Calculations on La2Mn2O3S2 (I4/mmm) with TASK yield a maximum atom-resolved spin moment of 4.487 μB. With GGA-PBEsol, we obtain for wolframite-type NiMoO4 (P2/c) (-1.2% uniaxial strain along [100]) (remark: not the ground state) a maximum atom-resolved spin moment of 1.472 μB, an elastic strain energy of 0.702 meV/atom and a σ (uniaxial, tension positive) of -1.813 GPa. When unstrained NiMoO4 (C2/m) is measured, the ordered moment is 1.62 μB (for Ni, 1.5 K, neutron powder diffraction). Calculations on ordered MgScMo0.5W0.5O4 (C2/m) with r²SCAN+D3(BJ) (remark: not the ground state; doubtful: a reported test of magnetic order or of stability may not show what is said of it) yield a maximum atom-resolved spin moment of 1.556 μB. Calculations on MnCoF6 (R-3) with LDA+U (remark: not the ground state) yield a maximum atom-resolved spin moment of 3.021 μB. Calculations on Rb2NaCe3S6 (C2/m) with HSE03 yield a maximum atom-resolved spin moment of 0.985 μB and an E_mix (ref. RbCeS2 and NaCeS2, both R-3m) of 25.35 meV/atom. Calculations on LiFeCl4 (I-4) with LAK yield a maximum atom-resolved spin moment of 3.965 μB. Calculations on CdNiSnSe4 (I-4) (on the lattice of CdZnSnSe4) with HSE yield a maximum atom-resolved spin moment of 1.328 μB. With r²SCAN+rVV10, we obtain for CuV2O6 (P-1) (-0.5% uniaxial strain along [001]) a maximum atom-resolved spin moment of 0.676 μB. In experiments on unstrained CuV2O6 (triclinic, P-1), the ordered moment is 0.7 μB (for Cu, 0 K, powder neutron diffraction with NMR extrapolation). Calculations on NiTaO4 (F222) (on the lattice of FeTaO4) with HSE yield a maximum atom-resolved spin moment of 1.117 μB. Calculations on CrAsSiO (P4/nmm) with DFT-LDA yield a maximum atom-resolved spin moment of 3.422 μB. Calculations on MnZnS2 (P-4m2) (on the lattice of MnZnSe2) with r²SCAN yield a maximum atom-resolved spin moment of 4.133 μB. Calculations on Cs2MoOBr5 (I4mm) (on the lattice of Cs2MoOCl5) with GGA-PBEsol yield a maximum atom-resolved spin moment of 0.430 μB.